Simulation summary

r2SCAN+D3(BJ) predicts that trigonal Sn2VSSe5 (P3m1) has a magnetic moment per atom of 0.11 μB per atom.
WC gives rhombohedral TlGaF6 (R-3) a me* of 0.54 mₑ.
MS0 gives tetragonal BaAgCuSb2 (P4/nmm) a cell volume per atom of 24.5 Å³/atom.
SevenNet-l3i5 (machine-learned potential) predicts that hexagonal Sc3Ni2Ag3 (P-62m) has a Hill-averaged shear modulus GH of 26.57 GPa, a VRH-averaged elastic modulus E of 73.16 GPa, an elastic stiffness coefficient c11 of 157.3 GPa, an elastic stiffness coefficient c12 of 89.99 GPa, an elastic stiffness coefficient c13 of 71.92 GPa and an elastic stiffness coefficient c33 of 122.6 GPa.
LAK predicts that HfAgSi2 (P4/nmm) (remark: doubtful: it includes the strain energy of another functional's geometry) has an enthalpy of formation of -0.10 eV atom⁻¹.
DFT-HSE06 predicts that monoclinic LiSeAsS (Cm) (biaxial ε∥ = -0.5%, (100) plane) has an absorption edge at α = 10 μm⁻¹ of 0.955 eV, a reflectance at 589 nm of 42.39 %, an optical constant n at 589 nm of 3.431, an extinction coefficient at 589 nm of 2.047, an optical constant n at 193 nm of 2.424 and an extinction coefficient at 193 nm of 1.462.
HISS gives IrGe4 (P3121) (-4.5% biaxial strain in the (0001) plane, other dimensions held) a density of states N(E) averaged over approximately EF ± 0.4 eV of 0.175 states/eV per atom, an energy relative to the unstrained structure of 77.28 meV/atom and a mean in-plane stress (negative in compression) of -17.75 GPa.
DFT-HSE06 gives MgSb2O6 (P-421m) (on the lattice of MgBi2O6) a calculated bandgap of 1.20 eV. Experimentally, unstrained MgSb2O6 (P42/mnm) has a band gap of 4.05 eV (powder, UV-vis diffuse reflectance).
SevenNet-0 (machine-learned potential) gives orthorhombic SrZn2O3 (Immm) a Hill-averaged shear modulus GH of 47.94 GPa, a VRH-averaged elastic modulus E of 126.3 GPa, a Hill-averaged Poisson ratio of 0.317, a longitudinal acoustic velocity (polycrystalline average) of 5.568 km/s, a S-wave velocity of the polycrystalline material of 2.880 km/s and a Debye temperature derived from elastic moduli of 410.8 K.
DFT-HSE06 predicts that H4SnNCl3 (R3) has a me* of 0.80 mₑ.
DFT-PBEsol predicts that AuVS2 (R-3m) has a cell volume per atom of 16.2 Å³/atom. As measured, AuVS2 (P63/mmc) has a volume of 16.49 Å³/atom (diffraction).
DFT-r2SCAN gives monoclinic MgMn2HgSTe3 (Pm) (remark: not the ground state) an enthalpy of formation of -0.65 eV atom⁻¹.
DFT-PBEsol predicts that rhombohedral CoPd5 (R32) (under 3 GPa) has a magnetic moment per atom of 0.64 μB per atom.
DFT-HSE06 predicts that rhombohedral CrAs2Se6 (R3) (biaxial ε∥ = +0.8%, (0001) plane) has a maximum atom-resolved spin moment of 3.025 μ_B.
DFT-PBEsol gives monoclinic MnBSi (P2_1/m) an enthalpy of formation of -0.45 eV atom⁻¹.
SevenNet-0 (machine-learned potential) gives hexagonal Ru9Al (P-6m2) a lowest ω_opt(Γ) (< 0 if imaginary) of 22.84 cm⁻¹.
MACE-MPA-0 (machine-learned potential) gives FeCu12In3 (P4/mmm) a cell volume per atom of 13.8 Å³/atom.
MN15-L gives trigonal Sn5SSe5Te4 (P3m1) a calculated bandgap of 0.00 eV.
r2SCAN+D3(BJ)-ATM gives monoclinic C16H6S6 (C2/c) (under 1.5 GPa) a direction-averaged hole mass mh (harmonic mean) of 1.084 mₑ.
DFT-PBEsol gives trigonal KNaPH (P3m1) (uniaxially strained by -1.5% along [11-20]) a cell volume per atom of 22.0 Å³/atom.
DFT-HSE06 predicts that orthorhombic Pb2CdS3 (Amm2) has a calculated minimum direct band gap of 1.410 eV.
r2SCAN+D3(BJ) predicts that C22H14N2 (P21/c) (at 2 GPa) has a calculated minimum direct band gap of 2.151 eV.
PET-OMAD-S (machine-learned potential) gives rhombohedral Mg2InSbO6 (R3) (uniaxially strained by -1% along [0001]) a cell volume per atom of 11.2 Å³/atom.
DFT-r2SCAN predicts that TiV2N (P4/nmm) has a density of states N(E) averaged over approximately EF ± 0.2 eV of 0.715 states/eV per atom, a Hill-averaged shear modulus GH of 79.41 GPa, a VRH-averaged elastic modulus E of 213.3 GPa, an elastic stiffness coefficient c11 of 356.3 GPa, an elastic stiffness coefficient c12 of 174.4 GPa and an elastic stiffness coefficient c13 of 150.8 GPa.